Simulation summary

formula, space group, case, functional, remark, result, measured
CdInGaSe4, I-4, -, PET-OMAD-S (machine-learned potential), -, V/N 26.4 Å3/atom, -
CdHgS2, Cm, "Cl substituting for S (site 1 of 6), 8.33% Cl", DFT-LDA, -, unit-cell parameter a 21.42 angstrom; lattice constant b 4.140 angstrom; lattice parameter c 6.768 angstrom; average distance from the dopant site to its 4 nearest neighbors 2.753 angstrom; volume change per atom 2.309 %, -
rhombohedral CdS2Zn, "R3m, no. 160", "(11-20)-oriented surface, 4.0 Å slab", PBE+D3(BJ), -, valence band maximum below the vacuum level 6.16 eV, -
Na2NiO2, Immm, "neutral Na-on-Ni antisite, 35-atom cell", DFT (PBEsol), -, net spin magnetic moment per cell 1 μ_B; maximum local spin moment 0.159 μ_B, -
Sn2Ge2C, Cm, "(010) surface, 7.9 Å film", DFT (PBE), -, mean NN distance 2.301 angstrom; film thickness t from the outermost nuclear positions 7.615 angstrom; closest atom–atom distance 1.936 angstrom, -
B3 AgBr, -, -, r2SCAN+D4, -, computed band-gap energy 1.52 eV, "AgBr (Fm-3m): band gap 2.5 eV (powder, UV-vis diffuse reflectance)"
trigonal MoSi2W, "P-3m1, no. 164", "(10-10)-oriented surface, 10.7 Å slab", r2SCAN+rVV10, doubtful: it includes the strain energy of another functional's geometry, surface energy per unit area 2.47 J m-2, -
PbCl2-type S2Th, "Pnma, no. 62", "(0 0 1)-oriented surface, 4.3 Å slab", DFT (PBEsol), -, mean NN distance 2.760 angstrom; film thickness t from the outermost nuclear positions 2.690 angstrom; closest atom–atom distance 2.760 angstrom, -
NbMoN2, P63/mmc, -, DFT (PBEsol), doubtful: it includes the strain energy of another functional's geometry, E_f -1.14 eV per atom, -
rhombohedral N2TiZr, "R-3m, no. 166", "neutral vacant Zr site, simulation box of 28 atoms", DFT-LDA, -, electronic density of states near the Fermi level (within about 0.4 eV) 0.300 states/eV per atom, -
Al3BiO6, R3, -, DFT (PBEsol), -, static dielectric constant 21.1, -
tetragonal Ge4PbSi3, "P-4m2, no. 115", "neutral Si-on-Ge antisite defect (next to 2 Pb and 2 Si), 32 atoms per supercell, pure elements as reference", DFT (PBEsol), -, defect formation enthalpy ΔHf 0.11 eV, -
KNa2Cl3, Immm, "(010) surface, 14.8 Å film", PBE+D3, doubtful: it includes the strain energy of another functional's geometry, surface energy per unit area 0.25 J m-2, -
monoclinic AlCu2InO4, "C2/m, no. 12", "(0 1 0)-oriented surface, 6.2 Å slab", DFT (PBE), -, E_vac − E_CBM 4.33 eV, -
trigonal AlN3ScY, "P3m1, no. 156", -, DFT (PBE), -, "lowest optical phonon frequency at Γ (imaginary shown as negative) 139.4 1/cm; orientationally averaged electronic relative permittivity εr,∞ 9.350", -
monoclinic H4HfZr, "C2/m, no. 12", "(0 1 0)-oriented surface, 7.0 Å slab", DFT (PBE), -, electron work function 2.94 eV, -